Simulation summary

ordered YTa₀.₅Nb₀.₅Si (P-4m2) by r2SCAN+D3(BJ)-ATM => V/N 20.5 Å3/atom
LiTaIrAl (F-43m), +4.5% biaxial strain in the (001) plane by PET-MAD-S 1.6 (machine-learned potential) => V/N 15.0 Å3/atom
chalcopyrite MgSiP₂ by DFT-PBEsol => V/N 20.7 Å3/atom; vs observed: volume = 20.65 Å³/atom (diffraction)
La₂MgZnN (P4/mmm), pressurized to 4.5 GPa by SevenNet-l3i5 (machine-learned potential) => V/N 21.4 Å3/atom